Computed values

Nb2MoZn (space group P4/mmm), -1.5% uniaxial strain parallel to [110]; DFT (r2SCAN) (remark: doubtful); mean Fermi velocity 4.239 10⁵ m/s
MgSe (space group P42/mnm); DFT (r2SCAN); lowest optical phonon at the zone centre (negative if imaginary) 27.14 cm⁻¹; mean lattice thermal conductivity at 300 K 10.13 W/(m K); lattice thermal conductivity across the c axis at 300 K 9.071 W/(m K); lattice thermal conductivity along the c axis at 300 K 12.26 W/(m K); mean lattice thermal conductivity at 300 K with a single isotope of each element 10.63 W/(m K)
Sr2TiZrO6 (space group C2/m); rigid-ion Morse (force field); volume 13.1 Å³/atom
InGa3BNP4 (space group Cm); DFT (PBEsol); energy of mixing from Ga4BNP4 and In4BNP4 in the Cm structure 15.10 meV/atom
TiO2 (space group P21/c); DFT (r2SCAN); volume 24.2 Å³/atom; vs measured: TiO2 (P42/mnm): volume 10.41 Å³/atom (diffraction)
LaNiRuSn2 (space group I-4m2); DFT (r2SCAN); theoretical band gap 0.00 eV
InAl3AsSb3 (space group R3m); SevenNet-0 (machine-learned potential); lowest optical phonon at the zone centre (negative if imaginary) 36.31 cm⁻¹
YAuZnIn (space group F-43m); SCAN+rVV10; density of states within about 0.2 eV of the Fermi level 0.284 states/eV per atom; mean Fermi velocity 10.28 10⁵ m/s
1T-HfSe2, biaxially strained by +0.75% in the (0001) plane; HSE06+D3(BJ); theoretical band gap 1.21 eV; vs measured: unstrained HfSe2 (CdI2-type layered hexagonal, P-3m1): band gap 1.22 eV (single crystal, 300 K, optical absorption)
Ag2AlGaS4 (space group I-4); DFT (PBEsol); lowest optical phonon at the zone centre (negative if imaginary) 35.13 cm⁻¹; mean electronic relative permittivity 6.782; long-wavelength refractive index (mean over directions) 2.604; birefringence (extraordinary less ordinary index) -0.055
VPt3Zn2 (space group P4/mmm); DFT (r2SCAN); formation energy -0.62 eV/atom
Ti3NbCu2 (space group P4/mmm), constrained to the Ti3NbPd2 lattice; DFT (PBEsol); density of states within about 0.2 eV of the Fermi level 1.382 states/eV per atom; spin polarisation near the Fermi level 5.09 %; largest spin moment on one atom 0.564 μB; Drude plasma energy (mean over directions) 4.188 eV; Drude plasma energy (in the basal plane) 4.472 eV; Drude plasma energy (along c) 3.552 eV